First-principles data

Be₃La₂Si₃Th (space group No. 194); r²SCAN+rVV10; volume 20 Å³/atom
GaLu₃O₆ (space group No. 36); DFT (r2SCAN); volume 12 Å³/atom
Na₂O₅PbSr₂ (space group No. 5); DFT (r2SCAN); volume 15 Å³/atom
LiMgPd2 (space group Fm-3m); DFT (r2SCAN); calculated band gap 0.0 eV
Au₃Bi₂GeLi₃ (space group No. 44); DFT (r2SCAN); net moment 0.0 μB/atom
Heusler Au₂InLu; DFT-PBEsol; phonon-limited resistivity at 300 K along the best direction 16.69 μΩ cm; ratio of the highest to the lowest resistivity by direction 1.00; phonon-limited resistivity at 77 K by Ziman's formula 3.83 μΩ cm; rise of the phonon-limited resistivity with temperature at 300 K 0.34 % per K; Drude lifetime of the electrons at 300 K 6.5 fs; plasma energy in PBEsol 6.69 eV
gallium sesquioxide (Ga₂O₃) (space group No. 31); DFT (r2SCAN); volume 11 Å³/atom; vs experiment: Ga2O3 (C2/m): volume 10.44 Å³/atom (273 K, diffraction)
CoO₄V (space group No. 148); r²SCAN+U; density 4.00 g/cm³; energy above competing phases 125 meV/atom
HfSeI2 (space group C2/m); DFT-PBE; energy of formation -1.1 eV/atom
aluminium orthovanadate (AlVO₄) (space group No. 88); hybrid DFT (HSE06); calculated least direct gap 4.66 eV
CuScSi (space group No. 186); DFT (r2SCAN); density 4.83 g/cm³; energy above competing phases -55 meV/atom; cohesive energy 4.89 eV/atom; states at Fermi level 0.12 per eV per atom; vs experiment: CuScSi (TiNiSi type, Pnma): density 4.81 g/cm³ (X-ray density, X-ray diffraction)
Pr3AgO6 (space group P-1); hybrid DFT (HSE06) (remark: 4f levels left out); calculated least direct gap 2.58 eV
Hf₂ITe₃ (space group No. 156); rev-vdW-DF2; volume 30 Å³/atom
Mg₂SiZn₃ (space group No. 194); DFT (r2SCAN); net moment 0.0 μB/atom
antimony monoiodide (SbI) (space group No. 62); vdW-DF-cx; density 5.50 g/cm³
NaInTe2 (space group I4/mcm); r²SCAN+rVV10; energy of formation -0.7 eV/atom
CdSnTe₄Tl₂ (space group No. 121); r²SCAN+rVV10; lowest optical vibration at Γ 25 cm⁻¹; highest vibration at Γ, with the longitudinal shift 194 cm⁻¹
Ga₂In₂Ra (space group No. 139); DFT (r2SCAN); net moment 0.0 μB/atom
AlHTi₃ (space group No. 221); DFT (r2SCAN); volume 13 Å³/atom
GeHSr (space group No. 63); anisotropic Eliashberg theory in PBEsol; superconducting temperature by anisotropic Eliashberg theory 0.9 K
Li2HgSiTe4 (space group I-42m); hybrid DFT (HSE06); calculated least direct gap 1.57 eV
HgRa₃ (space group No. 194); DFT (r2SCAN); net moment 0.0 μB/atom
hexagonal potassium germanium fluoride (space group No. 186); DFT (r2SCAN); energy of formation -3.0 eV/atom; vs experiment: K2GeF6 (P-3m1): formation enthalpy -2603 kJ/mol, or -2.998 eV/atom (298 K)
CsTe₃YZn (space group No. 63), gap: own, wavelength: 2000, thickness: 500; r²SCAN+rVV10; calculated height of the onset of absorption above the band gap 0.21 eV; calculated Kane energy of the transition across the least direct gap 0.00 eV; spread of the onset of absorption between polarisations 0.64 eV; absorption coefficient at 2000 nm 0.00 per μm; limiting solar efficiency of a film 500 nm thick 21.0 %